compound & symmetry & case & measured & functional & result \\
\hline
ZrTa4CN4 & No. 160 & at p = 7.5 GPa & - & DFT-r2SCAN & length of lattice vector a 3.117 Å; D_calc 13.62 g/cm^3; mean NN distance 2.185 Å; avg. NN distance at the Ta site (6 neighbors) 2.194 Å \\
cobalt gold germanide (CoAuGe2) & No. 31 & -1.5% strain applied along the [100] axis & - & DFT-PBE & length of lattice vector a 3.586 Å; length of lattice vector b 5.783 Å; c 6.171 Å; D_calc 10.41 g/cm^3; mean NN distance 2.446 Å; shortest bond length from Au to its first coordination sphere 2.484 Å \\
monoclinic indium germanate & - & at p = 6 GPa & In2Ge2O7 (C2/m): a = 6.647, b = 8.773, c = 4.918 Å (300 K, X-ray diffraction, on the paper's own axes) & DFT-PBEsol & length of lattice vector a 6.607 Å; length of lattice vector b 8.654 Å; c 4.898 Å; D_calc 5.887 g/cm^3; mean NN distance 1.807 Å \\
wurtzite AlAs & P63mc & - & AlAs (cubic, F-43m): density 3.76 g/cm³ (300 K) & DFT-PBEsol & length of lattice vector a 4.008 Å; c 6.588 Å; D_calc 3.692 g/cm^3; mean NN distance 2.457 Å; shortest bond length from Al to its first coordination sphere 2.457 Å; longest Al–X distance (X = first-shell neighbor) 2.467 Å \\
Nb2NAsO & P2/m & at 4 GPa & - & DFT-PBEsol & length of lattice vector a 5.226 Å; length of lattice vector b 2.858 Å; c 6.367 Å; D_calc 5.520 g/cm^3; mean NN distance 2.165 Å; shortest bond length from N to its first coordination sphere 2.033 Å \\
hafnium zirconium oxide (Hf3ZrO8) & No. 121 & under biaxial strain of +1% in the (001) plane & - & DFT-PBE & length of lattice vector a 5.139 Å; c 10.44 Å; D_calc 9.090 g/cm^3; mean NN distance 2.074 Å; shortest bond length from O to its first coordination sphere 2.069 Å; longest O–X distance (X = first-shell neighbor) 2.091 Å \\
iridium nickel silicide (IrNi3Si4) & No. 6 & - & - & DFT-PBEsol & length of lattice vector a 5.186 Å; length of lattice vector b 3.356 Å; c 5.745 Å; D_calc 7.982 g/cm^3; mean NN distance 2.302 Å; β (conventional cell) 90.03 ° \\
Pb2SSe & No. 12 & under biaxial strain of +3% in the (001) plane & - & DFT-r2SCAN & length of lattice vector a 14.68 Å; length of lattice vector b 4.426 Å; c 7.254 Å; D_calc 7.493 g/cm^3; mean NN distance 3.032 Å; shortest bond length from S to its first coordination sphere 3.007 Å \\
Y2Fe5Ni5 intermetallic & No. 38 & under biaxial strain of +1% in the (001) plane & - & DFT-PBE & length of lattice vector a 8.110 Å; length of lattice vector b 4.902 Å; c 8.654 Å; D_calc 7.244 g/cm^3; mean NN distance 2.516 Å; shortest bond length from Y to its first coordination sphere 2.804 Å \\
titanium tantalum niobium nitride (TiTa2NbN4) & No. 160 & - & - & DFT-r2SCAN & length of lattice vector a 3.076 Å; c 30.42 Å; D_calc 11.16 g/cm^3; mean NN distance 2.163 Å; shortest bond length from Ta to its first coordination sphere 2.168 Å; longest Ta–X distance (X = first-shell neighbor) 2.190 Å \\
HfTi4Se10 & P-3m1 & - & - & PBE+D3(BJ) & length of lattice vector a 3.534 Å; c 29.41 Å; D_calc 6.054 g/cm^3; mean NN distance 2.568 Å; shortest bond length from Ti to its first coordination sphere 2.551 Å; longest Ti–X distance (X = first-shell neighbor) 2.552 Å \\
1T'-molybdenum ditelluride & - & - & a = 6.327, b = 3.475 Å (1T' monoclinic, XRD, on the paper's own axes), density 7.67 g/cm³ (β, monoclinic) & r2SCAN+D3(BJ) & length of lattice vector a 6.321 Å; length of lattice vector b 3.494 Å; c 14.00 Å; D_calc 7.556 g/cm^3; mean NN distance 2.733 Å; β (conventional cell) 93.04 ° \\
strontium titanium ruthenium oxide (Sr2TiRuO6) & No. 123 & under biaxial strain of +1.6% in the (001) plane & - & DFT-PBEsol & length of lattice vector a 3.946 Å; c 7.768 Å; D_calc 5.768 g/cm^3; mean NN distance 2.109 Å; shortest bond length from O to its first coordination sphere 1.913 Å; longest O–X distance (X = first-shell neighbor) 1.973 Å \\
Ag5CuSn6 intermetallic & No. 164 & under biaxial strain of -1% in the (0001) plane & - & DFT (LDA) & length of lattice vector a 4.201 Å; c 16.22 Å; D_calc 8.811 g/cm^3; mean NN distance 2.712 Å; shortest bond length from Sn to its first coordination sphere 2.680 Å; longest Sn–X distance (X = first-shell neighbor) 2.821 Å \\
cinnabar-phase cadmium telluride & - & under biaxial strain of -1.5% in the (0001) plane & unstrained CdTe (cubic, F-43m): density 5.86 g/cm³ & DFT-PBE & length of lattice vector a 4.530 Å; c 10.61 Å; D_calc 6.338 g/cm^3; mean NN distance 2.870 Å; shortest bond length from Te to its first coordination sphere 2.870 Å; longest Te–X distance (X = first-shell neighbor) 2.879 Å \\
indium aluminum zinc oxide (InAlZnO4) & No. 160 & - & - & DFT-PBEsol & length of lattice vector a 3.259 Å; c 25.66 Å; D_calc 5.725 g/cm^3; mean NN distance 1.948 Å \\